Calculated properties

Pt₃Zn₃AlGe [Amm2] by PW91 (remark: doubtful: it includes the strain energy of another functional's geometry) -> formation energy -0.43 eV/atom
NbMoSe₄ [P6̄m2] by rev-vdW-DF2 -> density of states within about 0.2 eV of the Fermi level 0.474 states/eV per atom
NbFe6Ge6 [P6/mmm] by optB88-vdW -> density of states within about 0.4 eV of the Fermi level 0.952 states/eV per atom, spin polarisation near the Fermi level -25.64 %, largest spin moment on one atom 1.835 μB [measured: ordered moment 2.05 μB (for Fe, 2 K, powder neutron diffraction)]
alpha-MoB₂, +0.75% shear strain between [0001] and [11-20] by MACE-MPA-0 (machine-learned potential) -> lowest optical phonon at the zone centre (negative if imaginary) 326.2 cm⁻¹
w-BN [P6₃mc], -2.4% biaxial strain in the (0001) plane by GW (G0W0@PBE) -> calculated band gap 6.51 eV [measured: unstrained BN (hexagonal, P63/mmc): band gap 6.4 eV (approximate)]
MnCuF4 [Cmmm] by RPBE (remark: doubtful: it includes the strain energy of another functional's geometry) -> formation energy -1.89 eV/atom
Ba2SrSeO6 [Fm-3m] by HSE06@PBE -> calculated band gap 4.55 eV
ordered Ta₀.₂Nb₀.₈N [P6̄m2], +2% uniaxial strain along [11-20] by DFT (PBE) -> density of states within about 0.2 eV of the Fermi level 0.093 states/eV per atom
YLuSi₂O₇ [C2], +1.6% biaxial strain in the (001) plane by vdW-DF2 -> electron effective mass 0.53 m_e
CuAu-type In₀.₅Ga₀.₅As, -1.5% biaxial strain in the (001) plane by hybrid DFT (HSE06) -> calculated band gap 0.45 eV [measured: unstrained In0.5Ga0.5As (alloy, F-43m): band gap 0.81 eV]
Co₂VSi [Fm3̄m] by DFT (LDA) -> lowest optical phonon at the zone centre (negative if imaginary) 162.2 cm⁻¹
γ-TiAl by PET-MAD-S 1.6 (machine-learned potential) -> bulk modulus 114 GPa [measured: TiAl (γ, P4/mmm): bulk modulus 111 GPa]